Computed values

| Crystal | Symmetry | System | Theory | Remark | Result | observed |
|---|---|---|---|---|---|---|
| Ge3Si2 | R3m | (100) biaxial strain, ε = -1.5% | vdW-DF-C09 | - | calculated direct gap Eg,dir 0.492 eV | - |
| NbZr3O8 | R-3m | 7.5 GPa | PBE | doubtful | near-Fermi-level density of states (DOS, window half-width ≈ 0.4 eV) 0.315 states/eV per atom | - |
| Al2SeS | P-3m1 | P3m1 ordering, 0% unlike pairs | PBE+D3(BJ) | - | configurational energy relative to the ordered P-6m2 structure containing 33% unlike pairs -0.227 meV per atom | - |
| Ba3CrMn2O9 | R3m | - | PBE+U | - | a-axis length 5.729 Å; c 21.38 Å | - |
| InAl5 | C2/m | +4.5% [001] uniaxial strain | PBE | - | atomic volume 18.4 A^3/atom | - |
| W3MoS8 | Imm2 | -3% biaxial strain in the (010) plane, other dimensions held | PBE+D3(BJ) | doubtful | electron effective mass 0.44 m_0 | - |
| 8H-ZnS | - | - | r2SCAN | - | electron effective mass 0.20 m_0 | ZnS (hexagonal (C6v)): electron mass = 0.28 m_e (single crystal) |
| TeSe3 | P4/mmm | +1.6% uniaxial strain along [001] | r2SCAN+D3(BJ) | - | near-Fermi-level density of states (DOS, window half-width ≈ 0.2 eV) 0.507 states/eV per atom; uniaxial tensile stress (negative in compression) 1.207 GPa | - |
| Rb2TeCl6 | Fm-3m | - | LDA | - | atomic volume 26.6 A^3/atom | volume = 29.66 Å³/atom (diffraction) |
| SbScSeTe2 | R3m | - | LDA | - | elastic stiffness c44 33.68 GPa; Poisson's ratio (Hill) 0.238 | - |
| TaNbAsP | Imm2 | (010) biaxial strain, ε = -2.4% | PET-OMAD-S (machine-learned potential) | - | strain energy per atom 14.95 meV per atom; average in-plane stress (tensile positive) -6.297 GPa | - |
| Nb2AsP | Imm2 | (100) biaxial strain, ε = -1% | PBEsol | - | a-axis length 3.384 Å; cell length b 3.369 Å; c 11.33 Å; D_calc 7.501 g/cc; average distance from each atom to its closest neighbor 2.535 Å; shortest As nearest-neighbour distance 2.579 Å | - |
| CdHgSSe | R3m | -1.5% [0001] uniaxial strain | PBEsol | - | strain energy per atom 1.212 meV per atom; uniaxial tensile stress (negative in compression) -0.902 GPa | - |
| SiSn | P-3m1 | - | PW91 | doubtful | avg. Fermi velocity vF 4.227 10⁵ m/s | - |
| SnSiO4 | P21 | 4.5 GPa | mBJ | - | calculated direct gap Eg,dir 4.113 eV | - |
| α-Li2O | - | (001) biaxial strain, ε = +2.4% | rigid-ion Morse (force field) | without LO-TO splitting | ω_max(Γ) 531 cm-1 | unstrained Li2O (antifluorite, Fm-3m): highest zone-centre phonon = 520 cm⁻¹ (powder, Raman spectroscopy) |
| BiSbSe3 | - | 2D form, +2.4% in-plane biaxial strain | PBE0@PBE | - | calculated direct gap Eg,dir 1.753 eV | - |
| gamma-Si3N4 | Fd-3m | -0.8% biaxial strain in the (110) plane | BLYP | doubtful | harmonic mean of the directional hole effective masses 0.690 m_0 | - |
| Sr2AsNbO6 | P4/mmm | - | PBE | - | atomic volume 13.6 A^3/atom | - |
| HgZn3S4 | Pm | 1.5 GPa | PBEsol | - | atomic volume 20.3 A^3/atom | - |
| V2SbTe2 | P63/mmc | - | r2SCAN | - | magnetic moment per atom 0.64 Bohr magnetons per atom | - |
| CoTiCu2 | Pmmm | - | MACE-MPA-0 (machine-learned potential) | - | bulk modulus B 133 GPa | - |
| zinc-blende BeS | F-43m | uniaxial strain ∥ [001]: -3%, transverse dimensions constant | PBE0@PBE | - | calculated E_gap 4.47 eV | unstrained BeS (F-43m): band gap = 5.5 eV |
| Ta3WS8 | Imm2 | (010) biaxial strain, ε = +1.2% | LDA | - | strain energy per atom 4.615 meV per atom; average in-plane stress (tensile positive) 3.357 GPa | - |
| ZrTiO4 | P-4m2 | - | WC | - | calculated direct gap Eg,dir 2.415 eV | ZrTiO4 (alloy, Pbcn): band gap = 3.65 eV (diffuse reflectance at room temperature) |
| MgCdZn2S4 | Amm2 | +3.6% (010) biaxial strain, out-of-plane dimension fixed | PBEsol | - | calculated direct gap Eg,dir 1.525 eV | - |
| tetragonal HfO2 | - | (001) biaxial strain, ε = -3% | PW91 | - | strain energy per atom 37.52 meV per atom; average in-plane stress (tensile positive) -18.43 GPa | - |
| Ti2Pt2GeSi | Pmn21 | uniaxial strain ∥ [010]: +1%, transverse dimensions constant | PBEsol | - | strain energy per atom 1.157 meV per atom; uniaxial tensile stress (negative in compression) 2.686 GPa | - |
| B20 NiSi | P213 | - | LDA | doubtful: it includes the strain energy of another functional's geometry | formation enthalpy -0.40 eV/atom | NiSi (Pnma): formation enthalpy = -83.9 kJ/mol (298 K) |
| Pb2ZrSnO6 | Pmm2 | - | LDA | - | atomic volume 13.6 A^3/atom | - |
| KLaHfTiO6 | F-43m | 6 GPa | r2SCAN | doubtful | electron effective mass 0.64 m_0 | - |
| Ta6AlSiC4 | P-6m2 | - | PBE | - | atomic volume 13.2 A^3/atom | - |